Crystal  Space group  System  Method  V/N [Å3/atom]  observed
MnRhTe  F-43m  -  DFT-r2SCAN  19.3  -
tetragonal Pt<sub>3</sub>Te  I4/mmm, #139  non-spin-polarized  r²SCAN+rVV10  19.2  -
trigonal Mn<sub>3</sub>MoN<sub>4</sub>  P-3m1, #164  -  DFT-r2SCAN  9.6  -
cubic TaPdGa  F-43m, #216  -  DFT-r2SCAN  17.8  -
monoclinic K<sub>10</sub>MgSc<sub>8</sub>GeS<sub>20</sub>  P2/m, #10  -  r²SCANh  22.8  -
Ga2Te3  C2/m  no spin  r²SCAN+rVV10  32.0  -
tetragonal FeCoPt<sub>2</sub>  I4/mmm, #139  -  DFT-r2SCAN  13.7  -
Bi2O3  R-3c  -  DFT-r2SCAN  16.2  Bi2O3 (P-421c): volume 16.88 Å³/atom (diffraction)
orthorhombic Nd<sub>2</sub>Pd<sub>3</sub>Sb<sub>4</sub>  Cmce, #64  -  r²SCAN+rVV10  22.4  -
orthorhombic Li<sub>2</sub>MgFeO<sub>4</sub>  Pmn2<sub>1</sub>, #31  -  r²SCAN+U  10.8  -
tetragonal La<sub>2</sub>WO<sub>5</sub>  P4/m, #83  -  DFT-r2SCAN  15.3  -
monoclinic Zn<sub>2</sub>S<sub>3</sub>  P2<sub>1</sub>, #4  -  r²SCAN+rVV10  20.9  -